First-principles data

HfTa (space group Pm-3m), -2.25% biaxial strain in the (001) plane by LDA (remark: without LO-TO splitting) → ω_max(Γ) 148 cm⁻¹
Ag2SrGeSi (space group I4mm) by PET-OMat-S (machine-learned potential) (remark: without LO-TO splitting) → ω_max(Γ) 320 cm⁻¹
Li2HgGeS2Se2 (space group Fmm2) by PET-MAD-S 1.6 (machine-learned potential) (remark: without LO-TO splitting) → ω_max(Γ) 397 cm⁻¹
W6Ni7 (space group R-3m) by PET-OMat-S (machine-learned potential) (remark: without LO-TO splitting) → ω_max(Γ) 385 cm⁻¹
rock-salt sodium fluoride (space group Fm-3m), (001) biaxial strain, ε = -0.8% by GGA-PBEsol (remark: without LO-TO splitting) → ω_max(Γ) 260 cm⁻¹; vs measured: unstrained NaF (Fm-3m): highest zone-centre phonon 250.5 cm⁻¹
Pd2PtCoSi5 (space group P3m1) by PET-OMat-S (machine-learned potential) (remark: without LO-TO splitting) → ω_max(Γ) 395 cm⁻¹
Ag2SrSiTe3Se (space group P1) by MACE-MPA-0+D3(BJ) (machine-learned potential) (remark: without LO-TO splitting) → ω_max(Γ) 366 cm⁻¹
MoW4Ta2 (space group R-3m) by EAM (force field) (remark: without LO-TO splitting) → ω_max(Γ) 218 cm⁻¹